Calculated properties

TlInS2 (I-42d) by r²SCAN → mean atomic volume 28.6 Å³/atom; vs lab value: TlInS2 (P63/mmc): volume 23.63 Å³/atom (diffraction)
Li2PtH3 (Immm) by r²SCAN → mean atomic volume 9.2 Å³/atom
Th4Ge3 (I-43d) by r²SCAN → mean atomic volume 27.0 Å³/atom
Ho2MgZrAs4 (P4/mmm) by r²SCAN → mean atomic volume 22.4 Å³/atom
Li4MgP2 (R3m) by r²SCAN → mean atomic volume 15.1 Å³/atom
NaCaPtAl (R3m) by r²SCAN → mean atomic volume 27.8 Å³/atom
YNi4B4 (P42/nmc) by r²SCAN → mean atomic volume 9.8 Å³/atom
K4TiWP4 (I222) by r2SCAN+rVV10 → mean atomic volume 28.4 Å³/atom
Ag3BiO3 (I4_1) by r²SCAN → mean atomic volume 16.0 Å³/atom; vs lab value: volume 15.83 Å³/atom (diffraction)
RhVO4 (I4_1md) by r²SCAN → mean atomic volume 10.1 Å³/atom
GaSn2I5 (I4/mcm) by r2SCAN+rVV10 → mean atomic volume 35.6 Å³/atom
Li3In4Ge4 (P-43m) by r²SCAN → mean atomic volume 22.4 Å³/atom
TlSn2SbS4 (Cm) by r²SCAN → mean atomic volume 27.2 Å³/atom
Ca13Mg8Te7O42 (Cm) by r²SCAN → mean atomic volume 11.6 Å³/atom
Ni3H5 (R-3m) by r²SCAN → mean atomic volume 5.7 Å³/atom
LuNiSi2P (Cmmm), NSP calculation by r²SCAN → mean atomic volume 15.3 Å³/atom
Rb2Tl2V2O7 (P-3m1) by r²SCAN → mean atomic volume 18.8 Å³/atom
Li12(PO2S2)(PO4)3 (Cm) by r2SCAN+rVV10 → mean atomic volume 10.6 Å³/atom
Ca2SnSbI5 (P3m1) by r2SCAN+rVV10 → mean atomic volume 40.1 Å³/atom
Sr2Ti3O8 (C2/m) by r²SCAN → mean atomic volume 13.3 Å³/atom
SnICl (P6_3mc) by r2SCAN+rVV10 → mean atomic volume 34.7 Å³/atom
BaNi2P2 (I4/mmm) by r2SCAN+rVV10 → mean atomic volume 18.1 Å³/atom
Na3Cu3As2 (R-3m) by r2SCAN+rVV10 → mean atomic volume 19.0 Å³/atom
LaCu4Ga (Cmmm) by r²SCAN → mean atomic volume 16.1 Å³/atom
YScCl6 (R3) by r2SCAN+rVV10 → mean atomic volume 27.6 Å³/atom
GaCrS2 (Cm) by r2SCAN+rVV10 → mean atomic volume 19.5 Å³/atom
NbWCN (Pmm2) by r²SCAN → mean atomic volume 10.7 Å³/atom
Ag2HgI4 (P21) by r²SCAN → mean atomic volume 39.1 Å³/atom; vs lab value: Ag2HgI4 (I-4): volume 36.01 Å³/atom (diffraction)
vacancy-ordered double perovskite Rb2PdCl6 (Fm-3m) by r2SCAN+rVV10 → mean atomic volume 26.1 Å³/atom; vs lab value: volume 27.69 Å³/atom (diffraction)
LaCuOSe (P4/nmm) by HSE06+D3 → mean atomic volume 17.2 Å³/atom; vs lab value: volume 18.19 Å³/atom (diffraction)
TlZnF3 (Pm-3m) by r²SCAN → mean atomic volume 14.0 Å³/atom
Ag2Cd (Cmcm) by r²SCAN → mean atomic volume 18.1 Å³/atom